Computed values

1. rhombohedral Ba₂SbBr (R-3m): HSE06 hybrid DFT (remark: doubtful: two programs disagree under PBEsol) unit-cell edge length c 23.68 Å
2. triclinic C₄H₅N₃O₂ (P1), at 8 GPa: rVV10 cell volume per atom 7 Å³ per atom; vs measured: C4H5N3O2 (P1) at ambient pressure: volume 9.69 Å³/atom (105 K, diffraction)
3. rhombohedral MoSi₄C₅ (R3m), biaxial ε_∥ = +0.5%, (0001) plane: r2SCAN meta-GGA strain component in the direction normal to (0001) -0.122 %
4. rhombohedral Pb₃CdS₃Se (R3m): WC calculated minimum vertical band gap 0.657 eV
5. monoclinic Bi₂Ir (C2/m): HSE06 hybrid DFT calculated band gap 0.0 eV; vs measured: Bi2Ir (monoclinic, P21/c): band gap 0 eV (a metal, no gap)
6. tetragonal UAsS (I4/mmm): SevenNet-l3i5 (machine-learned potential) formation energy per atom -1.1 eV atom⁻¹
7. brannerite-type zinc metavanadate: SevenNet-0+D3(BJ) (machine-learned potential) cell volume per atom 11 Å³ per atom; vs measured: ZnV2O6 (C2): volume 11.07 Å³/atom (diffraction)
8. tetragonal La₂OS₂ (P4/nmm): HSE06+D3(BJ) (remark: doubtful: the cell is unstable against strain in DFT) elastic stiffness c11 144.7 GPa, elastic stiffness c12 50.93 GPa, elastic stiffness c13 45.35 GPa, elastic stiffness c33 104.4 GPa, elastic stiffness c44 -23.07 GPa
9. monoclinic Sr₆TeS₄Se (C2/m), at 2 GPa: SCAN+rVV10 (remark: doubtful) effective mass of electrons 0.39 m₀
10. Ti4Ir2Si3Ge (Immm): r2SCAN meta-GGA formation energy per atom -0.9 eV atom⁻¹
11. tetragonal germanium(IV) oxide (GeO₂) (I4₁/amd): DFT (PBEsol) ε_s 12; vs measured: GeO2 (P42/mnm): static permittivity 14.5 (single crystal, in the basal plane, infrared reflectance)
12. rhombohedral IrAsF₆ (R-3): r2SCAN meta-GGA directional harmonic mean hole mass ⟨1/m_h*⟩⁻¹ 2.744 m₀, modulus of rigidity (Hill average) 22.67 GPa, Hill-averaged Young's modulus 56.95 GPa, elastic stiffness c11 60.41 GPa, elastic stiffness c12 12.59 GPa
13. UAs (Fm-3m): DFT (PBEsol) electronic density of states near the Fermi level (within about 0.2 eV) 2.972 states/eV per atom, average band velocity magnitude at E_F 1.223 10⁵ m/s, spin polarization near E_F 71.11 %, modulus of rigidity (Hill average) 36.74 GPa, Hill-averaged Young's modulus 98.04 GPa, max. atomic spin moment m_s 1.843 μ_B; vs measured: ordered moment 1.9 μB (NaCl type, for U, type I phase, 63-127 K)
14. rhombohedral Sn₂Si₇C (R3m): revTPSS (remark: doubtful: it includes the strain energy of another functional's geometry) formation energy per atom 0.2 eV atom⁻¹
15. cubic Bi₂Ru (Fm-3m): DFT-LDA formation energy per atom 0.2 eV atom⁻¹
16. orthorhombic ordered Ta₁.₅Nb₀.₅WRu (Pmm2): r2SCAN+rVV10 cell volume per atom 16 Å³ per atom
17. BePb4S5 (R-3m): DFT (PBEsol) cell volume per atom 23 Å³ per atom
18. Ba5Ga5Sn (P-6m2): rev-vdW-DF2 electronic density of states near the Fermi level (within about 0.4 eV) 0.434 states/eV per atom
19. trigonal Pd₂Fe₇ (P-3m1), same cell size and shape as Fe₇Co₂: DFT (PBEsol) average nearest-neighbor distance 2.370 Å, average nearest-neighbor distance at the 8-coordinate Pd site 2.444 Å
20. trigonal Zr₂Sn₃SSe₉ (P3m1), uniaxially strained by +3% along [11-20], zero transverse strain: HSE06+D3 calculated band gap 1.0 eV
21. ScIn3S6 (R32), R32 order with 38% unlike pairs: HSE06 hybrid DFT energy relative to the ordered R3 structure -0.043 meV per atom
22. CuAlSSe (I212121), +3% biaxial strain in the (010) plane, other dimensions held: r2SCAN meta-GGA (remark: doubtful: two programs disagree under PBEsol) E(ε) − E(0) 17.78 meV per atom
23. hexagonal PdZr₆Se₂ (P-62m), at 10 GPa: HSE06 hybrid DFT electronic density of states near the Fermi level (within about 0.2 eV) 0.364 states/eV per atom
24. Pd2Ni (P-3m1): DFT (PBEsol) (remark: without LO-TO splitting) highest optical phonon frequency at Γ 251 cm^-1